Simulation summary

Task: estimate the r²SCAN result for Sr$_{3}$PtHf$_{2}$O$_{9}$ (space group #14).
Answer: volume 13.2 Å³/atom

Q: What does HSE06+D3 give for ZrBr$_{2}$ (zirconium dibromide) (space group #194)?
A: The volume is 23.4 Å³/atom.

Q: What does HSE give for BaBiO$_{2}$(IO$_{3}$) (space group #36)?
A: The volume is 19.3 Å³/atom.

Q: What does r2SCAN+rVV10 give for Mg$_{31}$HgSe$_{31}$ (space group #99)?
A: The volume is 20.5 Å³/atom.

Task: estimate the r²SCAN result for Zr$_{6}$B$_{4}$AsN$_{3}$ (space group #187).
Answer: volume 12.4 Å³/atom

Q: What does r²SCAN give for NaIr$_{4}$Si$_{4}$ (space group #123)?
A: The volume is 14.8 Å³/atom.

Task: estimate the r2SCAN+rVV10 result for Li$_{2}$CdAs$_{4}$O$_{12}$ (space group #148).
Answer: volume 10.2 Å³/atom

Q: What does r²SCAN give for Ba$_{2}$CO$_{4}$ (space group #62)?
A: The volume is 14.1 Å³/atom.

Q: What does r2SCAN+rVV10 give for Ba$_{2}$YPaO$_{6}$ (space group #225)?
A: The volume is 16.9 Å³/atom.

Q: What does r²SCAN give for SrNiIn$_{4}$ (space group #63)?
A: The volume is 23.5 Å³/atom.

Q: What does r2SCAN+rVV10 give for VO(AsO$_{4}$)·3H$_{2}$O (space group #81)?
A: The volume is 10.8 Å³/atom.

Task: estimate the r²SCAN result for BaTeO$_{4}$ (barium tellurate) (space group #60).
Answer: volume 17.2 Å³/atom
In the lab, BaTeO4 (P21/c) shows a volume of 16.71 Å³/atom (295 K, diffraction).